ZrSe2 (space group Pca21), (100) surface, 6.7 Å film by DFT-PBEsol → conduction band minimum below the vacuum level 3.39 eV [experiment: ZrSe2 (P-3m1): electron affinity = 5.02 eV ((001) face, photoemission threshold minus known band gap)]
trigonal VMnTlCl6(11-20) surface (space group P312), 9.5 Å film by hybrid DFT (HSE06) → conduction band minimum below the vacuum level 4.89 eV
orthorhombic aluminum tetraoxycarbide(010) surface (space group Cmc2_1), 8.6 Å film by DFT (r2SCAN) → conduction band minimum below the vacuum level 4.86 eV
rhombohedral ordered BaS0.25Se0.75(11-20) surface (space group R-3m), 9.2 Å film by hybrid DFT (HSE06) → conduction band minimum below the vacuum level 1.61 eV
rhombohedral ordered MgS0.5Te0.5(11-20) surface (space group R3m), 6.4 Å film by r2SCAN+D4+SOC → conduction band minimum below the vacuum level 2.88 eV
orthorhombic Cd3PbSe2Te2(010) surface (space group Amm2), 15.1 Å film by MS-PBEl → conduction band minimum below the vacuum level 3.58 eV
orthorhombic ZnFrI3(010) surface (space group Cmc2_1), 14.7 Å film by DFT (r2SCAN) → conduction band minimum below the vacuum level 2.52 eV
orthorhombic copper germanium sulfide(010) surface (space group Imm2), 22.1 Å film by DFT (r2SCAN) → conduction band minimum below the vacuum level 4.77 eV
cubic thallium astatide(001) surface (space group Fm-3m), 7.0 Å film by r2SCAN+rVV10+SOC → conduction band minimum below the vacuum level 3.01 eV
tetragonal Al2BaTe4(101) surface (space group P4/nbm), 7.8 Å film by DFT-PBEsol → conduction band minimum below the vacuum level 3.50 eV
wolframite-type MgMoO4 (space group P2/c), (110) surface, 10.9 Å film by r2SCAN+rVV10 → conduction band minimum below the vacuum level 4.46 eV
Rb2PbO3 (space group Pnma), (100) surface, 9.1 Å film by DFT (r2SCAN) → conduction band minimum below the vacuum level 3.70 eV
monoclinic HgCu2SiS3Se(010) surface (space group Cm), 15.5 Å film by MS0 → conduction band minimum below the vacuum level 4.65 eV
monoclinic TlSrO2Br(010) surface (space group P2_1/m), 8.7 Å film by TASK → conduction band minimum below the vacuum level 2.44 eV
orthorhombic CdPb2S3(001) surface (space group Cmcm), 11.7 Å film by DFT-PBEsol → conduction band minimum below the vacuum level 3.53 eV
tetragonal Cs4TeHI(100) surface (space group I4mm), 11.3 Å film by HSEsol → conduction band minimum below the vacuum level 0.99 eV
monoclinic Pd3PtSe8 (space group C2/m), two-dimensional structure, 1 layer by r2SCAN+D3(BJ) → conduction band minimum below the vacuum level 4.88 eV
orthorhombic TaZrN3(100) surface (space group Pnma), 8.6 Å film by EV93 → conduction band minimum below the vacuum level 4.03 eV
tetragonal ordered In0.2Ga0.8As(100) surface (space group I-4m2), 8.1 Å film by r2SCAN+rVV10 → conduction band minimum below the vacuum level 3.95 eV
Cd2Hg2ZnSe5 (space group I-4m2), (100) surface, 6.4 Å film by DFT-PBEsol → conduction band minimum below the vacuum level 4.40 eV
Ca2PbSnO6 (space group P21/c), (010) surface, 11.6 Å film by hybrid DFT (HSE06) → conduction band minimum below the vacuum level 4.82 eV
hexagonal nickel selenide(0001) surface (space group P6_3/m), 3.7 Å film by GAM → conduction band minimum below the vacuum level 4.79 eV
AuAg2SiSe4 (space group I-42m), (100) surface, 11.5 Å film by DFT (r2SCAN) → conduction band minimum below the vacuum level 5.83 eV
rhombohedral HfMnF6(10-10) surface (space group R-3), 8.3 Å film by HISS → conduction band minimum below the vacuum level 2.64 eV
ZnGeN2 (space group R3m), (11-20) surface, 9.6 Å film by hybrid DFT (HSE06) → conduction band minimum below the vacuum level 4.63 eV
tetragonal InTl4Br5(110) surface (space group I4/m), 22.0 Å film by DFT (r2SCAN) → conduction band minimum below the vacuum level 2.81 eV
SnZrS4, neutral zirconium vacancy defect (Vac_{Zr}) in a sheet, 36-atom cell by DFT-PBEsol (remark: doubtful) → conduction band minimum below the vacuum level 5.12 eV
orthorhombic ordered Mg0.4Cd0.6Te(100) surface (space group Imm2), 6.9 Å film by hybrid DFT (HSE06) → conduction band minimum below the vacuum level 3.29 eV
CdPb4Te5, slab model of the (100) surface, about 8 Å thick ({322} on the underlying cubic axes), with Se for the outermost Te by WC → conduction band minimum below the vacuum level 4.08 eV
Pb2Cd2SnSe5 (space group R-3m), (11-20) surface, 8.4 Å film by TASK → conduction band minimum below the vacuum level 2.99 eV
monoclinic scandium niobate(110) surface (space group C2/m), 3.7 Å film by DFT-PBEsol → conduction band minimum below the vacuum level 3.15 eV
ullmannite-type IrSbSe(001) surface, 9.3 Å film by DFT (r2SCAN) → conduction band minimum below the vacuum level 4.71 eV